Calculated properties

formula; space group; system; measured; functional; result
alpha-PtTi; -; -; PtTi (Pm-3m): volume 16.26 Å³/atom (diffraction); r2SCAN; mean atomic volume 15.4 Å^3/atom
magnesium perchlorate (Mg(ClO4)2); P2_1/c; -; -; r2SCAN; net spin moment 0.00 μB per atom
C40 chromium disilicide; P6_222; -; shear modulus 153.3 GPa (single crystal), Young's modulus 354.6 GPa (single crystal); PBE; "rigidity modulus 157 GPa; elastic modulus (E) 372 GPa"
AlBi2CrO6; Pc; double counting: following, kelvin: 600; -; PBEsol+DMFT at 600 K, paramagnetic; "maximum persistent local moment μ_loc (one Cartesian component, paramagnetic DMFT) 2.9 Bohr magnetons; largest instantaneous local magnetic moment along one axis from DMFT 3.04 Bohr magnetons"